First-principles data

When cubic BiLiCe (space group F-43m) is calculated with GGA-PBE (remark: doubtful), the N(E) within ~0.2 eV of E_F is 3.523 states/eV per atom.
In experiments on AgNbO3 (Pbcm), the band gap is 2.8 eV (polycrystal, UV-vis absorption). When cubic silver metaniobate (space group Pm-3m) is calculated with PBE0, the computed minimum direct energy gap is 3.742 eV.